First-principles data

compound  space group  case  functional  remark  result  experiment
VTe3  P2_1/m, No. 11  -  rev-vdW-DF2  -  ΔE_f -0.19 eV per atom  -
WIn6O12  R-3, No. 148  under biaxial strain of -0.75% in the (11-20) plane  r²SCAN  -  volume per atom 12.3 Å³ per atom  unstrained WIn6O12 (R-3): volume 12.19 Å³/atom (diffraction)
Co2Zr2Sc3  C2/m, No. 12  at p = 12 GPa  r²SCAN  -  average DOS within approximately ±0.2 eV of the Fermi level 0.945 states/eV per atom  -
TlK2PO4  Imm2, No. 44  -  MGGAC  -  median energy of optical excitations 9.861 eV  -
Al2IrCoBe8  P-4m2, No. 115  under uniaxial strain of +1% in the [100] direction, other dimensions fixed  GGA-PBEsol  -  directionally averaged hole effective mass (harmonic mean) 0.311 mₑ; ΔE vs. the undeformed cell 1.198 meV atom⁻¹; longitudinal stress in uniaxial tension (+) or compression (−) 4.043 GPa  -
Al3Co4Nb2  P-3m1, No. 164  -  r²SCAN  -  net magnetic moment μ 0.60 μB per atom  -
Zn2PbMg3S6  P1, No. 1  in the Mg3HgZn2S6 lattice  GGA-PBEsol  doubtful  average electron effective mass 0.55 mₑ  -
Zn2CuPdSr4  P-6, No. 174  -  PET-OMat-S (machine-learned potential)  -  bulk modulus 25 GPa  -
CuPdRh6  C2/m, No. 12  -  DFT-LDA  -  average DOS within approximately ±0.2 eV of the Fermi level 1.385 states/eV per atom  -
W2Mo2SSe7  P3m1  +1.5% biaxial strain in the (0001) plane, other dimensions held  GLLB-SC  -  directionally averaged hole effective mass (harmonic mean) 1.192 mₑ  -
In3PAsSb  Pm, No. 6  under biaxial strain of -2% in the (001) plane  GGA-PBEsol  -  ΔE vs. the undeformed cell 8.301 meV atom⁻¹; average in-plane normal stress (+ tensile, − compressive) -2.317 GPa  -
TlAuS2  Cmcm  on the lattice of KAuS2  rSCAN  -  calculated direct band gap 1.225 eV  -
cubic antiperovskite SnSr3O  -  -  r²SCAN  -  strong-absorption onset (α = 10 μm⁻¹) 1.035 eV; reflectance at 589 nm 33.87 %; index of refraction at 589 nm 3.240; k (589 nm) 1.273; index of refraction at 193 nm 1.016; k (193 nm) 1.408  -
Mo6WTa2  C2/m, No. 12  under uniaxial strain of +2% in the [001] direction  EAM (force field)  -  volume per atom 16.2 Å³ per atom  -
CoTa  Pmma, No. 51  -  HSE  -  volume per atom 13.8 Å³ per atom  -
Mo3S4Se2  P3m1  -  DFT-LDA  doubtful: it includes the strain energy of another functional's geometry  ΔE_f -0.95 eV per atom  -
LaNiCu2  R3m  -  HSE  -  average DOS within approximately ±0.2 eV of the Fermi level 0.349 states/eV per atom; ⟨v_F⟩ 4.903 10⁵ m/s  -
NbW5Ta6  Immm, No. 71  under biaxial strain of -1% in the (001) plane  r2SCAN+SOC  -  average DOS within approximately ±0.4 eV of the Fermi level 0.848 states/eV per atom  -
Si3Sn  Fm-3m, No. 225  -  WC  -  average DOS within approximately ±0.2 eV of the Fermi level 0.541 states/eV per atom; ⟨v_F⟩ 12.74 10⁵ m/s  -
Cs2FeBrF6  I4/mmm  -  PBEsol+SOC  -  net magnetic moment μ 0.50 μB per atom  -
PtPd5  P-62m  -  DFT-LDA  -  calculated energy band gap 0.00 eV  -
CdGeTeO6  P312, No. 149  -  TASK  -  calculated energy band gap 3.72 eV  -
CrGa2TeO8  Cmmm, No. 65  under biaxial strain of -2.4% in the (001) plane  TM  -  net magnetic moment μ 0.17 μB per atom  -
3R-NbS2  R3m  at 4 GPa  GFN1-xTB (tight binding)  -  average DOS within approximately ±0.2 eV of the Fermi level 1.296 states/eV per atom; ⟨v_F⟩ 1.337 10⁵ m/s  -